DFT results

Calculations on BIrMgNi$_2$ in P4/mmm with optB86b-vdW yield a volume of 12 Å³ per atom.
With PBEsol, we obtain for CdCN2 in I-42d (+1.5% biaxial strain in the (100) plane) a volume of 17 Å³ per atom. Experimentally, unstrained CdCN2 (R-3m) has a volume of 13.10 Å³/atom (diffraction).
Calculations on Ba$_2$FN in R$\bar{3}$m (+2.4% biaxial strain parallel to (0001)) with PBEsol yield a volume of 23 Å³ per atom.
With MS1, we obtain for Pd6Te3Se in R3 a volume of 20 Å³ per atom.
With PBEsol, we obtain for As$_2$BaCu$_2$Sr in P$\bar{3}$m1 a volume of 23 Å³ per atom.
With LDA, we obtain for Cu$_3$Ni in Fm$\bar{3}$m a volume of 11 Å³ per atom.
With r2SCAN, we obtain for Ge$_{12}$Si$_3$Sn in P3m1 (-1.5% biaxial strain parallel to (0001)) a volume of 22 Å³ per atom.
Calculations on α-titanium with PET-OMAD-S (machine-learned potential) yield a volume of 17 Å³ per atom. Measurements on Ti (P63/mmc) find a volume of 17.66 Å³/atom (diffraction).
Calculations on Au$_2$PRbSe$_4$ in I222 (at a pressure of 1.5 GPa) with PBEsol yield a volume of 26 Å³ per atom.
With r2SCAN, we obtain for AsRh$_4$Sb$_3$Se$_4$ in R3 a volume of 20 Å³ per atom.
With LDA, we obtain for La2MgZnN in P4/mmm (at 4.5 GPa) a volume of 20 Å³ per atom.
With r2SCAN-L, we obtain for titanium(III) phosphide in R3m a volume of 16 Å³ per atom.